Calculated properties

Formula  Symmetry  System  Functional  Remark  Result  experiment
AlGa₃AsSb₃  Pmm2  ε_biax = +2.4% in the (100) plane  HSE06  -  V/N 28.4 Å³ per atom  -
ZnHg₂Be₃Se₆  P3m1  -  PBEsol  -  formation energy -0.47 eV/atom  -
ε-FeSi-type nickel monosilicide  -  -  PBEsol  -  V/N 11.2 Å³ per atom  NiSi (Pnma): volume = 12.15 Å³/atom (diffraction)
Heusler ScPd2Sn  Fm-3m  +2% uniaxial strain along [001]  PBEsol  -  bulk resistivity at room temperature 53.5 μΩ-cm  unstrained ScPd2Sn (Fm-3m): resistivity = 86.38 μΩ cm (polycrystal, 300 K, ac van der Pauw four-probe)
GaAgSO₅  C2/c  -  PBEsol  -  directionally averaged hole effective mass (harmonic mean) 3.268 mₑ; VRH shear modulus G 26.42 GPa; modulus of elasticity (Hill average) 72.02 GPa; ν_VRH 0.363; longitudinal wave velocity of the polycrystalline aggregate 4.880 km/s  -
Zn2SiO4  Pbam  -  DD-RSH-CAM  -  theoretical minimum direct band gap 6.019 eV  Zn2SiO4 (willemite, R-3): band gap = 5.4 eV
B₄CO₄  I-4  -  HSE06  -  theoretical electronic band gap 7.06 eV  -
strontium oxyorthosilicate  P-43m  -  MACE-MPA-0+D3(BJ) (machine-learned potential)  -  compression modulus 83 GPa  -
Sb₂InGaS₆  R3  -  r2SCAN  -  directionally averaged hole effective mass (harmonic mean) 0.670 mₑ; highest Γ-point phonon frequency of the simulation cell 333.4 1/cm  -
Ca₂Ba₂SiGeS₈  Pm  -  AM05  doubtful: it includes the strain energy of another functional's geometry  formation energy -1.47 eV/atom  -
CuCa₂SrN  P4/mmm  -  HSE06  doubtful: it includes the strain energy of another functional's geometry  formation energy -0.31 eV/atom  -
HgZnZr₂Sc₈  I4/mmm  -  HSEsol  -  V/N 22.7 Å³ per atom  -
manganese selenogallate  I-4  ε_biax = -2.4% in the (001) plane  mBJ  -  magnetic moment 0.71 μ_B/atom  -
SrBaNF  R3m  -  HSE06  -  formation energy -1.85 eV/atom  -
AgPdYMg  R3m  lattice fixed to that of MgLaPdAg  r2SCAN  -  theoretical electronic band gap 0.00 eV  -
ordered TiSe₁.₅Te₀.₅  P-6m2  -  PBEsol+DMFT  -  theoretical electronic band gap 0.00 eV  -
AlSe₂  C2/m  -  r2SCAN+D3(BJ)  -  theoretical electronic band gap 0.89 eV  -
Ti2ZnAl3  R-3m  -  HISS  doubtful: a missing or small moment may come from starting with too little spin, or none  density of states within about 0.2 eV of the Fermi energy 0.393 states/eV per atom  -
Tl₂MoNaF₆  Fm-3m  ε_biax = +1% in the (111) plane  r2SCAN  -  magnetic moment 0.30 μ_B/atom  -
CaPdCuGe2  I-4m2  -  PBEsol  without LO-TO splitting  highest phonon wavenumber at q = 0 (without LO–TO splitting) 235 1/cm  -
YAu2Ge2  I4/mmm  at 3 GPa  r2SCAN  -  frequency of the lowest Γ-point optical mode (negative values denote imaginary frequencies) 25.26 1/cm  -
ScSr₂SbO₆  I4/m  ε_biax = +0.8% in the (110) plane  r2SCAN  -  strain energy E_s 1.772 meV per atom; ⟨σ_∥⟩ (tension positive) 2.681 GPa  -
manganese diboride  Cmmm  -  PBEsol  not the ground state  density of states within about 0.4 eV of the Fermi energy 0.357 states/eV per atom; spin polarization P close to the Fermi level -4.25 %; largest on-site spin moment 1.702 Bohr magnetons  MnB2 (P6/mmm): ordered moment = 2.6 μB (for Mn, 77 K)
CoMg₂Sr₃O₆  C2  -  rev-vdW-DF2  doubtful: it includes the strain energy of another functional's geometry  formation energy -2.51 eV/atom  -
Li2YBiTe4  P2/m  -  rev-vdW-DF2  -  compression modulus 35 GPa  -
Zn₃Be₂Se₃Te₂  R3m  -  MACE-MPA-0+D3(BJ) (machine-learned potential)  -  frequency of the lowest Γ-point optical mode (negative values denote imaginary frequencies) 34.79 1/cm  -
GaPt₂Ti  P6₃/mmc  -  MS0  -  V/N 15.7 Å³ per atom  -
Cu₂SrBaSi₂  P-3m1  -  HISS  -  V/N 24.3 Å³ per atom  -
La₄Se₃SAt₄  Cm  -  PET-MAD-S 1.6+D3(BJ) (machine-learned potential)  -  formation energy -2.06 eV/atom  -
Cs2GeCl5Br  I4mm  +1.6% uniaxial strain along [110]  HISS  -  theoretical minimum direct band gap 3.846 eV; strain energy E_s 0.285 meV per atom; uniaxial stress (+ tensile, − compressive) 0.180 GPa  -
BaCsN₃O₆  R3  -  r2SCAN+D4  -  frequency of the lowest Γ-point optical mode (negative values denote imaginary frequencies) 39.95 1/cm; average ε_∞ 2.379; direction-averaged n(0) 1.542; birefringence n_∥ − n_⊥ relative to the optic axis 0.038  -
boron nitride  Fmm2  strained +5.4% in shear between [001] and [010]  DD-PBE0  -  theoretical electronic band gap 5.54 eV  unstrained BN (hexagonal, P63/mmc): band gap = 6.0 eV (direct)